Calculated properties

Crystal  Space group  System  Theory  Remark  Result  lab value
intermetallic TaW  P4/nmm, tetragonal  -  PET-OMAD-S (machine-learned potential)  -  volume per atom 16.6 Å3/atom  -
Si  C2/m  -  SCC-DFTB (tight binding)  -  volume per atom 21.2 Å3/atom  Si (Fd-3m): volume = 20.02 Å³/atom (diffraction)
CdHgSeTe  P3m1  -1.5% uniaxial strain along [0001], other dimensions held  PET-OMAD-S (machine-learned potential)  without LO-TO splitting  ω_max(Γ) 164 1/cm  -
thorium chromium boride (ThCr2B6)  Immm, orthorhombic  -3% [001] uniaxial strain, lateral dimensions fixed  r2SCAN  -  DOS within ~0.2 eV of EF 0.312 states/eV per atom; E_strained − E_unstrained 16.14 meV/atom; uniaxial tensile stress (negative in compression) -18.85 GPa  -
intermetallic Mn6AlSn  P-6m2, hexagonal  -  PBE  not the ground state  net magnetic moment μ 1.35 μ_B/atom  -
Nb2CN  P4/mmm, tetragonal  -0.5% biaxial strain parallel to (001)  optB88-vdW  -  DOS within ~0.2 eV of EF 0.440 states/eV per atom; ⟨vF⟩ 7.723 10⁵ m/s  -
orthorhombic GeS  Pnma, orthorhombic  -  HSE06@PBE  -  calculated bandgap energy 1.63 eV  band gap = 1.6 eV
HgBrI  P-4m2, tetragonal  -  LDA  doubtful: it relaxed to a cell whose proportions differ from the given one's by over 8%  C44 4.75 GPa  -
ordered Si2.75Ge0.25N4  P1, triclinic  -  r2SCAN  -  lattice parameter along the a axis 5.646 Å; lattice parameter b 7.780 Å; cell length c 7.783 Å; crystallographic density Dx 3.394 g/cm3; average nearest-neighbor distance 1.730 Å; minimum first-shell distance around N 1.712 Å  -
intermetallic Pd4InBi  P-6m2, hexagonal  pressure: 8 GPa  PBE  -  DOS within ~0.2 eV of EF 0.475 states/eV per atom  -
yttrium niobium oxide (YNbO4)  P2/c, monoclinic  Pc before optimization  HSE06@PBE  -  calculated bandgap energy 5.39 eV  YNbO4 (monoclinic fergusonite, C2/c): band gap = 4.55 eV (powder, UV-vis diffuse reflectance)
lithium gallium aluminum germanide (Li2GaAlGe2)  R3m, rhombohedral  -  mBJ  -  directional harmonic mean hole mass ⟨1/mh*⟩⁻¹ 0.101 m0  -
Ti2CrC2N  I4mm, tetragonal  -  SCAN  -  DOS within ~0.2 eV of EF 0.296 states/eV per atom; spin polarization near EF 32.78 %; largest single-site spin moment (m_max) 2.169 μB  -
ordered Sr0.5Ca0.5O  R-3m, rhombohedral  ε_[0001] = -1.2%, uniaxial  r2SCAN  -  volume per atom 15.3 Å3/atom  -
Cd2BiAsS6  P-31c, trigonal  -  LDA  doubtful: the gap is so narrow that the bands may be inverted  directional harmonic mean hole mass ⟨1/mh*⟩⁻¹ 0.757 m0  -
HgNbSeS2  -  sheet  PBE  -  electron affinity 4.59 eV  -
tungsten telluride (WTe2)  -  atomically thin sheet  PBEsol  -  electron band mass 0.31 m0  -
tungsten ruthenium phosphide (W3Ru3P2)  Pm, monoclinic  -  PBE  -  DOS within ~0.2 eV of EF 0.698 states/eV per atom  -
O3-NaCrO2  -  with the lattice vectors of NaMoO2  r2SCAN  -  average nearest-neighbor distance 2.105 Å; ⟨dNN⟩ (Cr site, 6-fold coordination) 1.991 Å  -
strontium titanium tin oxide (Sr3Ti2SnO9)  P4/mmm, tetragonal  -  PBE0  -  calculated minimum direct energy gap 4.351 eV  -
Hf6AlSiC4  P-6m2, hexagonal  -  PET-OMat-S (machine-learned potential)  -  volume per atom 15.0 Å3/atom  -
Zr2CP  P4/mmm, tetragonal  -  r2SCAN  -  DOS within ~0.2 eV of EF 0.304 states/eV per atom; ⟨vF⟩ 7.494 10⁵ m/s; GH 119.0 GPa; Hill Young's modulus EH 290.7 GPa; C11 327.1 GPa; C12 127.8 GPa  -
PbZrO3  P4mm  -  PBEsol  doubtful  cell length c 4.257 Å  -
orthorhombic CaH2  -  -  PET-OMat-S (machine-learned potential)  -  volume per atom 11.9 Å3/atom  volume = 12.25 Å³/atom (150 K, diffraction)
strontium iridium oxide (Sr2IrO4)  I4/mmm, tetragonal  pressure: 6 GPa  PBE  -  DOS within ~0.2 eV of EF 0.525 states/eV per atom  -
yttrium nickel silicide (Y3Ni6Si2)  Im-3m, cubic  -  SevenNet-0 (machine-learned potential)  -  volume per atom 15.4 Å3/atom  -
FeSb  Cmcm  -  PBEsol  -  DOS within ~0.4 eV of EF 0.836 states/eV per atom; largest single-site spin moment (m_max) 1.442 μB  -
MgY2GeS6  P-6m2, hexagonal  pressure: 4 GPa  LDA  -  calculated bandgap energy 0.00 eV  -
ZrTaNb2N4  Pmm2  -1.2% biaxial strain in the (001) plane  PBEsol  -  volume per atom 10.6 Å3/atom  -
ordered Sn0.5Ge0.5Te2  P-3m1, trigonal  -  rev-vdW-DF2  doubtful  DOS within ~0.2 eV of EF 0.725 states/eV per atom  -
CuZnO2  P-4m2  +3% biaxial strain in the (001) plane, other dimensions held  LDA  doubtful  E_strained − E_unstrained 19.65 meV/atom  -
Cd3HgS2Se2  Pmm2, orthorhombic  +0.75% biaxial strain parallel to (100)  PBE+D3(BJ)  -  calculated bandgap energy 0.31 eV  -